| crystal | symmetry | theory | remark | result | observed |
|---|---|---|---|---|---|
| Y2B3C2 | #65 | r2SCAN | metallic, and in good metals electrons carry most of the heat | electronic thermal conductivity LσT at 300 K (Wiedemann–Franz) 34 W/m·K; Pugh ratio (K/G) 2.50; v_l 7.20 km s⁻¹; transverse speed of sound 3.68 km s⁻¹; Debye velocity 4.12 km s⁻¹; θ_D 534 K; minimum phonon thermal conductivity 1.5 W/m·K | - |
| gadolinium iridium silicide (GdIr2Si2) | #129 | r2SCAN | metallic, and in good metals electrons carry most of the heat | κ_e at 300 K (Wiedemann–Franz, PBEsol) 16 W/m·K; Pugh ratio (K/G) 2.58; v_l 4.94 km s⁻¹; transverse speed of sound 2.50 km s⁻¹; Debye velocity 2.80 km s⁻¹; θ_D 326 K; minimum phonon thermal conductivity 0.84 W/m·K | - |
| La-Ag compound LaAg2 | #74 | r2SCAN | metallic, and in good metals electrons carry most of the heat | electronic thermal conductivity LσT at 300 K (Wiedemann–Franz) 16 W/m·K; Pugh ratio (K/G) 4.16; v_l 3.18 km s⁻¹; transverse speed of sound 1.36 km s⁻¹; Debye velocity 1.53 km s⁻¹; θ_D 157 K; minimum phonon thermal conductivity 0.39 W/m·K | - |
| La-Pd-In compound LaPd2In | #194 | r2SCAN | metallic, and in good metals electrons carry most of the heat | electronic thermal conductivity LσT at 300 K (Wiedemann–Franz) 37 W/m·K; Pugh ratio (K/G) 2.86; v_l 3.84 km s⁻¹; transverse speed of sound 1.87 km s⁻¹; Debye velocity 2.11 km s⁻¹; θ_D 223 K; minimum phonon thermal conductivity 0.54 W/m·K | - |
| ZrPdIn2 | P4/mmm | r2SCAN | metallic, and in good metals electrons carry most of the heat | electronic thermal conductivity LσT at 300 K (Wiedemann–Franz) 51 W/m·K; Pugh ratio (K/G) 2.36; v_l 4.47 km s⁻¹; transverse speed of sound 2.32 km s⁻¹; Debye velocity 2.60 km s⁻¹; θ_D 287 K; minimum phonon thermal conductivity 0.70 W/m·K | - |
| magnesium cobalt boride (MgCo2B2) | #139 | r2SCAN | metallic, and in good metals electrons carry most of the heat | electronic thermal conductivity LσT at 300 K (Wiedemann–Franz) 66 W/m·K; Pugh ratio (K/G) 1.65; v_l 7.86 km s⁻¹; transverse speed of sound 4.55 km s⁻¹; Debye velocity 5.05 km s⁻¹; θ_D 706 K; minimum phonon thermal conductivity 2.1 W/m·K | - |
| bismuth scandium telluride (BiSc3Te2) | #139 | r2SCAN+rVV10 | metallic, and in good metals electrons carry most of the heat | Wiedemann–Franz estimate of the electron thermal conductivity in r2SCAN at 300 K 16 W/m·K; Pugh ratio (K/G) 1.84; v_l 4.26 km s⁻¹; transverse speed of sound 2.39 km s⁻¹; Debye velocity 2.66 km s⁻¹; θ_D 268 K; minimum phonon thermal conductivity 0.58 W/m·K | - |
| ZrTi2Cu | P4/mmm | r2SCAN | metallic, and in good metals electrons carry most of the heat | electronic thermal conductivity LσT at 300 K (Wiedemann–Franz) 10 W/m·K; Pugh ratio (K/G) 2.40; v_l 5.47 km s⁻¹; transverse speed of sound 2.83 km s⁻¹; Debye velocity 3.17 km s⁻¹; θ_D 366 K; minimum phonon thermal conductivity 0.93 W/m·K | - |
| Zr-Zn compound Zr3Zn | #223 | r2SCAN | metallic, and in good metals electrons carry most of the heat | electronic thermal conductivity LσT at 300 K (Wiedemann–Franz) 16 W/m·K; Pugh ratio (K/G) 1.83; v_l 5.02 km s⁻¹; transverse speed of sound 2.82 km s⁻¹; Debye velocity 3.14 km s⁻¹; θ_D 341 K; minimum phonon thermal conductivity 0.79 W/m·K | - |
| Hf-Pd-Cu compound HfPdCu | #107 | r2SCAN | metallic, and in good metals electrons carry most of the heat | κ_e at 300 K (Wiedemann–Franz, PBEsol) 40 W/m·K; Pugh ratio (K/G) 2.59; v_l 4.53 km s⁻¹; transverse speed of sound 2.29 km s⁻¹; Debye velocity 2.56 km s⁻¹; θ_D 303 K; minimum phonon thermal conductivity 0.80 W/m·K | - |
| alpha-elemental magnesium | - | r2SCAN | metallic, and in good metals electrons carry most of the heat | electronic thermal conductivity LσT at 300 K (Wiedemann–Franz) 180 W/m·K; Pugh ratio (K/G) 1.79; v_l 6.24 km s⁻¹; transverse speed of sound 3.53 km s⁻¹; Debye velocity 3.93 km s⁻¹; θ_D 414 K; minimum phonon thermal conductivity 0.93 W/m·K | longitudinal speed of sound 5823 m/s (293 K), transverse speed of sound 3050 m/s, or 3.05 km/s (298 K, annealed), mean speed of sound 3.409 km/s (Debye average of CRC Handbook measured speeds), Debye temperature 405 K (hcp, calorimetric, low-temperature limit (0 K)) |
| low-temperature phase manganese bismuthide | #194 | r2SCAN | metallic, and in good metals electrons carry most of the heat | κ_e at 300 K (Wiedemann–Franz, PBEsol) 49 W/m·K; Pugh ratio (K/G) 1.89; v_l 3.05 km s⁻¹; transverse speed of sound 1.70 km s⁻¹; Debye velocity 1.89 km s⁻¹; θ_D 195 K; minimum phonon thermal conductivity 0.43 W/m·K | Debye temperature 160 K (calorimetric, linear fit of cP/T against T^2 just above 2.5 K) |
| Nb-Co-Ru-Ir compound NbCoRuIr | #47 | r2SCAN | metallic, and in good metals electrons carry most of the heat | electronic thermal conductivity LσT at 300 K (Wiedemann–Franz) 59 W/m·K; Pugh ratio (K/G) 1.92; v_l 5.75 km s⁻¹; transverse speed of sound 3.18 km s⁻¹; Debye velocity 3.55 km s⁻¹; θ_D 439 K; minimum phonon thermal conductivity 1.2 W/m·K | - |
| Sr-Rh-Zn compound Sr4RhZn3 | #25 | r2SCAN | metallic, and in good metals electrons carry most of the heat | electronic thermal conductivity LσT at 300 K (Wiedemann–Franz) 17 W/m·K; Pugh ratio (K/G) 2.15; v_l 3.24 km s⁻¹; transverse speed of sound 1.74 km s⁻¹; Debye velocity 1.94 km s⁻¹; θ_D 186 K; minimum phonon thermal conductivity 0.39 W/m·K | - |
| Eu-Zn compound EuZn | #221 | r2SCAN | metallic, and in good metals electrons carry most of the heat | κ_e at 300 K (Wiedemann–Franz, PBEsol) 32 W/m·K; Pugh ratio (K/G) 1.40; v_l 3.22 km s⁻¹; transverse speed of sound 1.95 km s⁻¹; Debye velocity 2.15 km s⁻¹; θ_D 217 K; minimum phonon thermal conductivity 0.45 W/m·K | - |